First-principles data

1. orthorhombic NiTaB2 (Pnma): r2SCAN atomic volume 9 A^3/atom [experiment: volume 9.58 Å³/atom (diffraction)]
2. Rh3CuGa6 (P3m1), (10-10) surface: r2SCAN surface energy γ 1.2 J/m2
3. tetragonal ThCuLuS4 (P4122): r2SCAN density 5.98 g cm⁻³, energy above the convex hull of competing phases 116 meV atom⁻¹, cohesive energy E_c 5.49 eV atom⁻¹
4. Ba2ThTaO6 (I4/m): r2SCAN heat of formation -3.3 eV atom⁻¹
5. tetragonal NdNaO2 (I41/amd), ion: H, by: interstitial, directions: 3: a learned potential (on structures that it relaxed and DFT didn't) MLFF-predicted migration energy E_m for 3D diffusion of H_i 0.98 eV
6. rhombohedral ordered Sn0.75Ge0.25Te (R3m), (11-20) slab: RPBE (remark: on (11−20), C nearest to Sn, O to Ge and Te) final-state energy E_FS for CO2 dissociation (adjacent fragments, RPBE) 1.91 eV
7. rhombohedral TiIn4Se2S6 (R3m): HSE06 calculated min. direct gap 1.85 eV
8. BaNiAs2O7 (P21/c): r²SCAN+U maximum atomic magnetic moment μ_max 1.70 Bohr magnetons, volume magnetization μ_0M 0.00 T, energy of the lowest non-ferromagnetic order relative to the ferromagnetic state -1 meV per magnetic atom
9. Zn2Be8PoTe9 (P1), interstitial H: the study of a defect (r²SCAN+rVV10, against HSE06's band edges) ΔE_f of the defect at midgap under optimal growth conditions for its formation 1.61 eV
10. AgNbO3 (P4mm): r²SCAN+rVV10 heat of formation -2.1 eV atom⁻¹
11. rhombohedral Pt3Na2P (R-3m), (0001) slab: r2SCAN (remark: on (0001), O next to Na and Pt, H to Pt) r2SCAN energy of H2O fragments coadsorbed on neighboring sites -0.03 eV
12. trigonal Ta2MgO6 (P321): HSE06 calculated min. direct gap 5.17 eV, calculated E_g^SOC 5.12 eV [experiment: Ta2MgO6 (P42/mnm): band gap 4.28 eV (absorption edge in optical transmission), optical gap 4.28 eV (at an unstated temperature, from the absorption edge in transmission, on a single crystal)]
13. cubic ordered Mg0.75Zn0.25Te (P-43m), (310) slab: r2SCAN (remark: perhaps lowered by a distortion) surface energy γ 0.5 J/m2
14. SnO (P63mc): r2SCAN magnetization M 0.0 μB/atom
15. hexagonal W6TaRbS14 (P-6): HSE06 calculated E_g^SOC 1.97 eV
16. hexagonal Os4ScHo (P63mc): r2SCAN (remark: 4f moments left out) magnetization M 0.0 μB/atom
17. tetragonal CuBiCl4 (I41/a): r2SCAN magnetization M 0.0 μB/atom
18. orthorhombic Ga6Mg5O14 (Cmc21): r2SCAN magnetization M 0.0 μB/atom
19. trigonal DyH2Cl (P-3m1), (0001) slab: r²SCAN+rVV10 surface energy γ 0.1 J/m2
20. orthorhombic LaBaSiN3 (Cmce): r²SCAN+rVV10 atomic volume 16 A^3/atom
21. CaGeF6 (R-3): HSE06 calculated min. direct gap 9.03 eV, calculated E_g^SOC 8.98 eV
22. Na2EuInSb2 (Pmc21): r²SCAN+rVV10 atomic volume 30 A^3/atom
23. trigonal BaCHF2 (P-3): r²SCAN+rVV10 density 4.35 g cm⁻³, energy above the convex hull of competing phases 38 meV atom⁻¹, cohesive energy E_c 5.37 eV atom⁻¹
24. orthorhombic Cs3PS4 (Pnma): r2SCAN atomic volume 34 A^3/atom